{"formula": "MgFeBeH6", "sg": "P4/n", "xc": "r2SCAN", "mean atomic volume [Å3/atom]": 6.5}
{"formula": "Na2OsIr3B4", "sg": "C2", "case": "nonmagnetic calculation", "xc": "r2SCAN", "mean atomic volume [Å3/atom]": 14.3}
{"formula": "CsCd4Sb3", "sg": "P4/mmm", "xc": "r2SCAN+rVV10", "mean atomic volume [Å3/atom]": 31.7}
{"formula": "Na10Hg2S7", "sg": "C2", "xc": "r2SCAN", "mean atomic volume [Å3/atom]": 24.5}
{"formula": "PbSc2S4", "sg": "Pnma", "xc": "r2SCAN", "mean atomic volume [Å3/atom]": 21.7, "experimental value": "volume = 21.40 Å³/atom (diffraction)"}
{"formula": "Ca6Sn5Si7O30", "sg": "P-1", "xc": "r2SCANh", "mean atomic volume [Å3/atom]": 11.8}
{"formula": "Rb2FeAuCl6", "sg": "I4/mmm", "xc": "r2SCAN+U+rVV10", "mean atomic volume [Å3/atom]": 26.0}
{"formula": "monoclinic silver carbonate", "xc": "optB86b-vdW", "mean atomic volume [Å3/atom]": 12.5, "experimental value": "volume = 12.57 Å³/atom (diffraction)"}